First-principles data

When wurtzite BP (P63mc) (-1% (0001) biaxial strain) is calculated with r2SCAN meta-GGA (remark: without LO-TO splitting), the highest optical phonon frequency at Γ is 837 cm⁻¹. Experiment gives unstrained BP (zinc blende, F-43m) a highest zone-centre phonon of 794 cm⁻¹ (300 K, Raman scattering). When SrCl2 (Pnnm) (on the lattice of CaCl2) is calculated with r2SCAN meta-GGA, the mean nearest-neighbor separation is 2.799 Å and the average nearest-neighbor distance at the 6-coordinate Sr site is 2.800 Å. We ran r2SCAN meta-GGA on PtCoSi (F-43m) and found that its formation energy per atom is -0.50 eV atom⁻¹. When epsilon-GaTe is calculated with DFT-LDA, the volume is 28.7 Å^3/atom. In the lab, GaTe (C2/m) shows a volume of 29.94 Å³/atom (diffraction).